DFT results

DFT-PBEsol predicts that monoclinic Br1 Cl6 K1 (space group C2/m) has an average volume per atom of 30 Å³ per atom.

HISS gives cubic Hf3N4 (space group I-43d) (uniaxially strained by +1.2% along [111]) an average volume per atom of 11 Å³ per atom. As measured, unstrained Hf3N4 (I-43d) has a volume of 10.75 Å³/atom (diffraction).

PET-OMat-S (machine-learned potential) predicts that hexagonal In1 Rh1 U1 (space group P-62m) (remark: doubtful: it relaxed to a cell whose proportions differ from the given one's by over 8%) has an average volume per atom of 21 Å³ per atom.

HSE06+D3 predicts that C5H7F2N5 (space group Pnma) has an average volume per atom of 9 Å³ per atom.

SevenNet-0+D3(BJ) (machine-learned potential) predicts that tetragonal C6H8FNS2 (space group P41) has an average volume per atom of 9 Å³ per atom.

DFT-PBEsol gives Cs2AlH5 (space group P4/mmm) an average volume per atom of 19 Å³ per atom.

PET-OMat-S (machine-learned potential) gives tetragonal As1 Ca1 Cu1 F1 (space group P4/nmm) (uniaxially strained by -0.5% along [100]) an average volume per atom of 17 Å³ per atom.

r2SCAN+rVV10 gives rhombohedral Cl3 H4 N1 Pb1 (space group R3) an average volume per atom of 19 Å³ per atom.

SevenNet-0 (machine-learned potential) gives orthorhombic Au1 Sn2 Sr1 (space group Cmcm) (uniaxially strained by +1% along [100]) an average volume per atom of 29 Å³ per atom.

DFT-PBEsol gives orthorhombic Cu3 Ir1 Pt2 (space group Pmmm) an average volume per atom of 13 Å³ per atom.

DFT-PBEsol gives trigonal Al2 As3 Bi3 Ga4 (space group P3m1) an average volume per atom of 27 Å³ per atom.

DFT-HSE06 gives CsRbNa2SeS (space group Amm2) an average volume per atom of 31 Å³ per atom.

DFT-r2SCAN gives cubic CmPd3 (space group Pm-3m) (uniaxially strained by -1.5% along [110]) an average volume per atom of 18 Å³ per atom.

vdW-DF3-opt2 gives rhombohedral Au2 Se1 W1 (space group R-3m) an average volume per atom of 20 Å³ per atom.

DFT-HSE06 predicts that trigonal Ti4 W5 (space group P-3m1) ((10-10) plane strained biaxially by -2%) has an average volume per atom of 16 Å³ per atom.

DFT-HSE06 gives orthorhombic Ag2 In1 S4 Sc1 (space group P2221) an average volume per atom of 25 Å³ per atom.